| Compound | Space group | Functional | Volume per atom [Å3/atom] | experimental value |
|---|---|---|---|---|
| Mn$_6$NiZnSn | P3m1, No. 156 | r²SCAN | 14.7 | - |
| YAlO3 | Pnma | r²SCAN | 10.2 | YAlO3 (P63/mmc): volume 12.34 Å³/atom (diffraction) |